We ran PET-OMat-S+D3(BJ) (machine-learned potential) on Sc2InAl2N5 (space group R-3m, no. 166) (remark: without LO-TO splitting) and found that its highest zone-center phonon is 709 cm⁻¹. We ran PET-OMAD-S (machine-learned potential) on ZnO (space group P63mc) (remark: without LO-TO splitting) and found that its highest zone-center phonon is 536 cm⁻¹. When B2 MgTl (+0.75% biaxial strain in the (001) plane) is calculated with DFT-PBEsol (remark: without LO-TO splitting), the highest zone-center phonon is 148 cm⁻¹. We ran PET-OMAD-S (machine-learned potential) on Li2AuP (space group Cmcm, no. 63) (remark: without LO-TO splitting) and found that its highest zone-center phonon is 425 cm⁻¹. Experimentally, SnO2 (rutile, P42/mnm) has a highest zone-centre phonon of 777 cm⁻¹ (single crystal, B2g mode). We ran PET-OMAD-S (machine-learned potential) on SnO2 (space group C222_1, no. 20) (remark: without LO-TO splitting) and found that its highest zone-center phonon is 915 cm⁻¹. We ran PET-OMat-S (machine-learned potential) on Sn2Bi2Se5 (space group Cm, no. 8) (remark: without LO-TO splitting) and found that its highest zone-center phonon is 152 cm⁻¹. When Ag2SiF6 (space group Fm-3m) is calculated with PBEsol+D3 (remark: without LO-TO splitting), the highest zone-center phonon is 716 cm⁻¹. Measurements on CuInO2 (3-layer polytype, R-3m) find a highest zone-centre phonon of 678 cm⁻¹ (powder, Raman). We ran PET-OMat-S (machine-learned potential) on 2H-CuInO2 (remark: without LO-TO splitting) and found that its highest zone-center phonon is 679 cm⁻¹. We ran PET-OMat-S (machine-learned potential) on CuPt-type GaAs0.5Sb0.5 (remark: without LO-TO splitting) and found that its highest zone-center phonon is 239 cm⁻¹. Experimentally, GaN (F-43m) has a highest zone-centre phonon of 552 cm⁻¹. We ran GFN1-xTB (tight binding) on GaN (space group R-3m, no. 166) (remark: without LO-TO splitting) and found that its highest zone-center phonon is 759 cm⁻¹. When Ti2PdZn (space group P4/mmm, no. 123) (+2% biaxial strain in the (001) plane) is calculated with MACE-MPA-0 (machine-learned potential) (remark: without LO-TO splitting), the highest zone-center phonon is 204 cm⁻¹. We ran PET-OMat-S (machine-learned potential) on PbHgTe2 (space group R-3m, no. 166) (remark: without LO-TO splitting) and found that its highest zone-center phonon is 101 cm⁻¹. We ran DFT-PBEsol on Pb2ZrTiO6 (space group I4mm, no. 107) (+0.75% biaxial strain in the (001) plane) (remark: without LO-TO splitting) and found that its highest zone-center phonon is 795 cm⁻¹. We ran PET-OMat-S (machine-learned potential) on rock-salt GeC (space group Fm-3m, no. 225) (+3% biaxial strain in the (001) plane) (remark: without LO-TO splitting) and found that its highest zone-center phonon is 333 cm⁻¹. When In3P2As (space group Imm2, no. 44) is calculated with PET-OMat-S+D3(BJ) (machine-learned potential) (remark: without LO-TO splitting), the highest zone-center phonon is 324 cm⁻¹. In the lab, CaF2 (Fm-3m) shows a highest zone-centre phonon of 323 cm⁻¹ (fluorite, single crystal, 300 K, Raman spectroscopy). When CaF2 (space group Fm-3m) is calculated with DFT-PBE (remark: without LO-TO splitting), the highest zone-center phonon is 306 cm⁻¹. When Co2Au (space group I4/mmm, no. 139) is calculated with SevenNet-0 (machine-learned potential) (remark: without LO-TO splitting), the highest zone-center phonon is 249 cm⁻¹. As measured, RbBrF6 (R-3) has a highest zone-centre phonon of 564 cm⁻¹ (powder, Raman spectroscopy at room temperature). When RbBrF6 (space group R-3, no. 148) is calculated with DFT-PBEsol (remark: without LO-TO splitting), the highest zone-center phonon is 554 cm⁻¹. When ScVMo2 (space group P2/m, no. 10) is calculated with DFT-r2SCAN (remark: without LO-TO splitting), the highest zone-center phonon is 297 cm⁻¹. We ran SevenNet-l3i5 (machine-learned potential) on InAlPAs (space group R3m, no. 160) (remark: without LO-TO splitting) and found that its highest zone-center phonon is 358 cm⁻¹. We ran rigid-ion Morse (force field) on SrCaZr2O6 (space group P4/mmm, no. 123) (remark: without LO-TO splitting) and found that its highest zone-center phonon is 950 cm⁻¹. As measured, unstrained GaP (F-43m) has a highest zone-centre phonon of 364.2 cm⁻¹ (far-infrared ellipsometry). When GaP (space group R-3m, no. 166) (-1% biaxial strain in the (11-20) plane) is calculated with r2SCAN+D4 (remark: without LO-TO splitting), the highest zone-center phonon is 483 cm⁻¹. We ran PET-MAD-S 1.6+D3(BJ) (machine-learned potential) on a 2D sheet of AlCl3 (remark: without LO-TO splitting) and found that its highest zone-center phonon is 490 cm⁻¹. When a 2D sheet of ordered Sn0.5Ge0.5Se (+2% uniaxial strain along a shortest lattice vector, other dimensions held) is calculated with DFT (LDA) (remark: without LO-TO splitting), the highest zone-center phonon is 228 cm⁻¹.